[DFT (PBEsol)] GaAl2N3 (P3m1), +1% biaxial strain in the (11-20) plane: computed bandgap energy = 2.77 eV; vs observed: GaAl2N3 (alloy, P63mc): band gap = 4.87 eV (film, optical transmittance and reflectance)
[DFT (PBE)] KSbSe2 (P2/c) (remark: without LO-TO splitting): maximum zone-center phonon frequency (no LO-TO splitting) = 211 cm-1
[rev-vdW-DF2] Pb2SSe (P4/mmm): computed bandgap energy = 0.26 eV; vs observed: PbS0.5Se0.5 (alloy, Fm-3m): band gap = 0.33 eV (300 K)
[PW91] YPbPS (P4/mmm), -1.5% biaxial strain in the (001) plane (remark: doubtful): N(E) within ~0.2 eV of EF = 0.048 states/eV per atom
[DFT (PBEsol)] WRe7 (Pmmm), +3% uniaxial strain along [100]: V/N = 15.0 Å^3/atom
[DFT (PBEsol)] NaGaSe2 (I4/mcm): formation energy from the elements = -0.84 eV per atom
[DFT (LDA)] WMo3C4 (P63/mmc): N(E) within ~0.4 eV of EF = 0.329 states/eV per atom
[SevenNet-0 (machine-learned potential)] PrAlSn (I41md) (remark: without LO-TO splitting): maximum zone-center phonon frequency (no LO-TO splitting) = 315 cm-1
[MACE-MPA-0 (machine-learned potential)] Sn2Ge7Si (R3m): formation energy from the elements = 0.05 eV per atom
[DFT (PBEsol)] Mo6PtAl (Pm-3), +0.75% uniaxial strain along [111]: a-axis length = 4.944 Å, calculated density = 10.96 g/cm^3, nearest-neighbor distance averaged over all atoms = 2.511 Å, shortest Al nearest-neighbour distance = 2.748 Å, longest Al–neighbour distance in the first coordination sphere = 2.760 Å, mean transverse normal strain = -0.247 %
[PBE+rVV10L] Cr3Ge (Pm-3m) (remark: doubtful: it includes the strain energy of another functional's geometry): formation energy from the elements = 0.16 eV per atom
[rigid-ion Morse (force field)] CoZnO2 (P3m1): GH = 36.15 GPa, aggregate Young's modulus Y (VRH) = 99.44 GPa, single-crystal elastic constant C11 = 190.8 GPa, single-crystal elastic constant C12 = 123.3 GPa, single-crystal elastic constant C13 = 107.5 GPa, single-crystal elastic constant C33 = 154.2 GPa
[DFT (PBEsol)] ScAl3O6 (R3), -1% biaxial strain in the (0001) plane: lattice strain perpendicular to the (0001) planes = 0.677 %
[DFT (r2SCAN)] ThCN (C2/m), -2% biaxial strain in the (100) plane: strain energy per atom = 4.535 meV atom⁻¹, mean in-plane normal stress in the tension-positive convention = -2.396 GPa
[RPBE] In3PAs2 (P3m1), -1.5% biaxial strain in the (0001) plane: strain energy per atom = 4.174 meV atom⁻¹, mean in-plane normal stress in the tension-positive convention = -1.664 GPa
[DFT (PBE)] cubic KAlO2, on the lattice of RbAlO2: nearest-neighbor distance averaged over all atoms = 2.162 Å, average K-site bond length (20 nearest neighbors) = 3.429 Å